First-principles data

MACE-MPA-0 (machine-learned potential) gives AuNiIrBa (R3m, #160) a formation energy from the elements of -0.12 eV/atom. GGA-PBEsol gives AlV3Nb2 (R-3m, #166) (-1.2% isotropic strain within the (11-20) plane) a density of states N(E) averaged over approximately E_F ± 0.2 eV of 1.018 states/eV per atom, a strain-induced change in total energy of 3.536 meV per atom and a mean biaxial stress (tension positive) of -3.288 GPa. GGA-PBEsol gives ZnBa2O2Br2 (C2/m, #12) a CBM effective mass of 0.38 m_e. HSE06 predicts that Y6Co4NiPd (I4/mmm) (+2.4% uniaxial strain along [100]) has a magnetic moment of 0.21 μB per atom. GGA-PBEsol gives YAl2Ga2 (I4/mmm) a mass per unit volume of 4.821 g cm⁻³, a nearest-neighbor distance averaged over all atoms of 2.668 Å, an a of 4.293 Å, a lattice parameter c of 10.55 Å and a ⟨d_NN⟩ (Al site, 5-fold coordination) of 2.546 Å. optB88-vdW predicts that YGa (Cmcm) has a mean atomic volume of 23.9 Å^3/atom. When YGa (Cmcm) is measured, the volume is 23.79 Å³/atom (diffraction). GGA-PBEsol predicts that NbAl (P213) (on the lattice of NbSn) has a density of states N(E) averaged over approximately E_F ± 0.2 eV of 1.036 states/eV per atom. r2SCAN+rVV10 predicts that Ta2O5 (Pmmn) has a mean atomic volume of 13.7 Å^3/atom. Measurements on Ta2O5 (Pmmm) find a volume of 12.73 Å³/atom (diffraction). HISS+SOC predicts that YScSe2 (P4/mmm) has a mean atomic volume of 22.0 Å^3/atom. MACE-MPA-0 (machine-learned potential) predicts that Ni2SrBaSi2 (Imma, #74) (remark: doubtful: it relaxed to a cell whose proportions differ from the given one's by over 8%) has a Hill-averaged shear modulus G_H of 11.90 GPa, a VRH-averaged elastic modulus E of 29.92 GPa, a maximum zone-centre vibrational frequency of the computational cell of 325.5 cm⁻¹, a mixing enthalpy with respect to P4/nmm BaNiSi and P4/nmm SrNiSi of 11.92 meV per atom, a ν_H of 0.258 and a polycrystalline P-wave velocity of 2.905 km/s. GGA-PBEsol predicts that In8PdNi3 (Pm-3m, #221) has a mean atomic volume of 19.8 Å^3/atom. r²SCAN gives CsPOBrCl3 (P1) (remark: doubtful) a CBM effective mass of 3.46 m_e. r²SCAN gives Ti3YB8 (P6/mmm, #191) a mass per unit volume of 4.675 g cm⁻³, a nearest-neighbor distance averaged over all atoms of 1.976 Å, an a of 6.200 Å, a lattice parameter c of 3.404 Å, an average distance between Y and its 12 nearest neighbours of 2.513 Å and an average distance between Ti and its 12 nearest neighbours of 2.456 Å. HSEsol predicts that Al4NAs3 (Amm2, #38) (+3% isotropic strain within the (010) plane) has a mean atomic volume of 19.7 Å^3/atom. DD-r2SCANH gives MgZnGa4O8 (R3m) a calculated minimum direct energy gap of 5.321 eV. Measurements on MgZnGa4O8 (alloy, Fd-3m) find a band gap of 4.75 eV (optical absorption). HSE06 gives L10 RhV a mean atomic volume of 13.2 Å^3/atom. When it is measured, the volume is 13.58 Å³/atom (diffraction).